PBEsol gives BaGaGeH (P3m1) (remark: doubtful) a mean nearest-neighbour (NN) spacing of 2.165 angstrom. LDA gives RhO₂ (rhodium(IV) oxide) (P4₂/mnm) (+2.25% uniaxial strain parallel to [110]) a DOS within ~0.2 eV of EF of 0.591 states/eV per atom, a strain energy of 7.193 meV/atom and a σ_uniaxial (tensile > 0) of 9.745 GPa. PBE gives Al5P3As2 (I-4m2) an enthalpy of formation of -0.6 eV/atom. PBE gives CoNi₃Si₈ (Pm-3m) (-0.5% biaxial strain parallel to (111)) a volume of 13 Å³ per atom. PBE predicts that Mg₂ZnO₃ (C2/m) (-3% biaxial strain parallel to (010)) has a hole effective mass (harmonic mean over directions) of 1.348 m_0, a strain energy of 19.86 meV/atom and an average in-plane stress (tensile positive) of -11.01 GPa. PET-OMat-S (machine-learned potential) gives TaNbMoSi6 (P2221) (P2221 order with 100% unlike pairs) an enthalpy of formation of -0.5 eV/atom. PBE0@PBE gives InGaS₂ (P6₃mc) (-1.5% biaxial strain parallel to (0001)) a calculated band-gap energy of 2.9 eV. LAK gives Ga5P4As (I-4m2) a calculated smallest direct gap of 2.115 eV. In experiments on GaP0.8As0.2 (alloy, F-43m), the smallest direct gap is 2.44 eV (polycrystal, 1e+17 carriers per cm³, 300 K, electroreflectance). r2SCAN+rVV10 gives Ge₂Au₂Te₅ (P-3m1) (fixed Ge₂Ga₂Te₅ cell) a calculated band-gap energy of 0.0 eV. PET-OMAD-S+D3(BJ) (machine-learned potential) gives In₃GaSe₄ (P3m1) (+2% biaxial strain parallel to (0001)) a volume of 27 Å³ per atom. PBE predicts that ZrTi₂ (P6/mmm) (+1.5% (0001) biaxial strain, out-of-plane dimension fixed) has a DOS within ~0.2 eV of EF of 1.092 states/eV per atom and an average electron speed at the Fermi level of 2.362 10⁵ m/s. PBE0 predicts that GeSi₅ (P3m1) has a calculated band-gap energy of 2.0 eV. PET-OMat-S (machine-learned potential) gives Li₂ZrMoO₆ (R3) an elastic constant C44 of 60.34 GPa, a Hill-averaged Poisson ratio of 0.253, a longitudinal wave velocity of the polycrystalline aggregate of 6.415 km/s, a speed of sound (shear waves, polycrystal) of 3.689 km/s and an elastic Debye temperature θD of 548.4 K. PBEsol predicts that B2 TiCu (Pm-3m) (started as CsCl type) (remark: doubtful: it includes the strain energy of another functional's geometry) has an enthalpy of formation of 0.0 eV/atom. As measured, TiCu (P4/nmm) has a formation enthalpy of -22.2 kJ/mol (powder, calorimetry). Tersoff (force field) gives GeSi7 (Amm2) (at 6 GPa) (remark: without LO-TO splitting) a top zone-centre optical mode of 568 cm⁻¹. r2SCAN predicts that B11 ZrAg has a lattice parameter a of 3.481 angstrom, a c-axis length of 6.604 angstrom, a volumetric mass density of 8.262 g/cm3 and a mean nearest-neighbour (NN) spacing of 2.908 angstrom. Experiment gives it a = 3.468, c = 6.603 Å (diffraction). PBEsol gives Pb₂FeBiO₆ (Fm-3m) (at 4 GPa) a DOS within ~0.2 eV of EF of 0.242 states/eV per atom, a spin polarization near the Fermi level of -79.38 % and a highest spin moment of any atom of 2.314 μ_B. r2SCAN gives polar orthorhombic zirconium(IV) oxide (+1% (001) biaxial strain, out-of-plane dimension fixed) a calculated band-gap energy of 4.4 eV. In experiments on unstrained ZrO2 (phase not stated), the band gap is 5.8 eV (indirect). PET-OMAD-S (machine-learned potential) predicts that NaYBi6 (P4/mmm) has a bulk modulus of 51 GPa. PBEsol predicts that Cd₄Se₂STe (Pmm2) (+3% uniaxial strain parallel to [100]) has a calculated band-gap energy of 0.4 eV. PBE0 gives Na₂FeO₃ (Cmc2₁) (+0.5% biaxial strain parallel to (001)) (remark: doubtful: the step to a band edge, which was taken from another method's bands, may not hold here) a calculated band-gap energy of 2.9 eV. PET-OMat-S (machine-learned potential) predicts that CuInSn (P3m1) has a volume of 22 Å³ per atom. PBE gives ZrWO₅ (Pmm2) (at 20 GPa) a maximum first-shell Zr–neighbour separation r_max of 2.134 angstrom and a dilatation ΔV/V of -14.88 %. PBEsol gives Rb2NiF6 (Fm-3m) (+3% biaxial strain in the (001) plane) a volume of 17 Å³ per atom. When unstrained Rb2NiF6 (Fm-3m) is measured, the volume is 16.83 Å³/atom (diffraction).